First-principles data

Q: What does HSE06 give for 1T-HfSe2 (sheared by +3.6% between the [1-100] and [11-20] axes)?
A: The theoretical min. direct gap is 1.962 eV.
In experiments on unstrained HfSe2 (1T, P-3m1), the smallest direct gap is 2.02 eV (reflectivity).

Q: What does MACE-MPA-0 (machine-learned potential) give for L12 Co3Ti (Pm-3m) (-1.5% (001) biaxial strain)?
A: The cell volume per atom is 11.5 Å³/atom.
Experimentally, unstrained Co3Ti (Pm-3m) has a volume of 11.38 Å³/atom (diffraction).